Calculated properties

Task: estimate the PBEsol result for Hf4CP4 [I4/mmm, No. 139] ((001) in-plane biaxial strain of -2.4%).
Answer: volume 22.9 Å³/atom

Q: What does LDA give for 1T-hafnium diselenide ((0001) in-plane biaxial strain of +1.5%)?
A: The energy relative to the unstrained cell is 4.038 meV/atom and the mean in-plane stress, positive in tension is 2.127 GPa.

Q: What does PBE give for Ta5Ni4Si4 [I4/m]?
A: The largest spin moment on one atom is 0.000 μB.

Measurements on SiS2 (I-42d) find a volume of 21.34 Å³/atom (diffraction).
Task: estimate the PBE+D3 result for tetragonal silicon disulfide [I-42d, No. 122].
Answer: volume 22.1 Å³/atom

Task: estimate the SevenNet-l3i5 (machine-learned potential) result for Pb4SnS3Te2 [I4mm, No. 107] ((001) in-plane biaxial strain of +3%).
Answer: volume 31.8 Å³/atom

Task: estimate the GFN1-xTB (tight binding) result for beta-tin silicon [I4_1/amd, No. 141] (+1.5% [110] uniaxial strain).
Answer: lowest optical phonon at the zone centre (negative if imaginary) 126.9 cm⁻¹

Q: What does LDA give for tantalum(V) nitride (Ta3N5) [Imm2, No. 44] ((001) in-plane biaxial strain of +3%)?
A: The calculated band gap is 1.06 eV.

Q: What does r2SCAN give for In2Ga2AlP5 [C222, No. 21]?
A: The formation energy is -0.48 eV/atom.

Q: What does LDA give for monteponite (cadmium oxide) (remark: doubtful)?
A: The density of states within about 0.2 eV of the Fermi level is 0.042 states/eV per atom.

Q: What does PW91 give for SnSi3C2Ge2 [Cmm2, No. 35] (under an applied pressure of 7.5 GPa)?
A: The density of states within about 0.2 eV of the Fermi level is 0.193 states/eV per atom.

Task: estimate the Stillinger-Weber (force field) result for Cd3ZnS2Se2 [Pm, No. 6] ((001) in-plane biaxial strain of -1.2%).
Answer: energy relative to the unstrained cell 3.110 meV/atom and mean in-plane stress, positive in tension -1.675 GPa

Q: What does PBEsol give for HfTaC2 [P4/mmm, No. 123] (at the lattice parameters of TiTaC2)?
A: The density of states within about 0.2 eV of the Fermi level is 0.249 states/eV per atom and the mean Fermi velocity is 8.314 10⁵ m/s.

Task: estimate the r2SCAN result for filled skutterudite LaOs4Sb12 (under an applied pressure of 8 GPa) (remark: doubtful).
Answer: density of states within about 0.4 eV of the Fermi level 0.302 states/eV per atom

Task: estimate the MACE-MPA-0 (machine-learned potential) result for Ga3InAs4 [Cm].
Answer: volume 25.3 Å³/atom

Q: What does PBE give for Hf2Zr5N7 [C2/m, No. 12] ((010) in-plane biaxial strain of -2.4%)?
A: The volume is 11.7 Å³/atom.

Task: estimate the PBEsol result for alpha-lithium antimonide (at the lattice parameters of Li3Bi) (remark: without LO-TO splitting).
Answer: highest zone-center phonon 399 cm-1

Task: estimate the r2SCAN result for Cr2S3O9 [P63/m].
Answer: magnetic moment 0.00 μB/atom

Q: What does LDA give for CoZnO2 [P3m1, No. 156] ((0001)-plane biaxial strain: -3%, cell clamped out of plane) (remark: not the ground state)?
A: The mean distance to the nearest neighbour is 1.870 Å, the shortest distance from Co to its first shell of neighbours is 1.849 Å and the longest distance from Co to its first shell of neighbours is 1.926 Å.

Task: estimate the WC result for CdZnO2 [P-4m2, No. 115] (strained +4.5% in shear between [110] and [001]).
Answer: lowest optical phonon at the zone centre (negative if imaginary) 82.58 cm⁻¹

Q: What does WC give for tetragonal potassium niobate (-0.75% [110] uniaxial strain)?
A: The energy relative to the unstrained cell is 0.585 meV/atom and the uniaxial stress, positive in tension is -1.944 GPa.

Q: What does PBEsol give for BaCaF4 [R-3m, No. 166] (at the lattice parameters of SrCaF4)?
A: The lowest optical phonon at the zone centre (negative if imaginary) is 98.81 cm⁻¹, the mean electronic relative permittivity is 2.495, the long-wavelength refractive index (mean over directions) is 1.580 and the birefringence (extraordinary less ordinary index) is 0.006.

Q: What does EAM (force field) give for Fe4Co5Ni [P4/mmm, No. 123] (+3% [100] uniaxial strain)?
A: The energy relative to the unstrained cell is 1.590 meV/atom and the uniaxial stress, positive in tension is 1.518 GPa.

Q: What does PBEsol give for MgZnO2 [R-3m, No. 166] ((0001) in-plane biaxial strain of +0.75%)?
A: The electron effective mass is 0.26 m_e.

Task: estimate the LDA result for CuVP2S6 [C2, No. 5].
Answer: density of states within about 0.2 eV of the Fermi level 0.471 states/eV per atom, spin polarisation near the Fermi level 99.10 % and largest spin moment on one atom 2.172 μB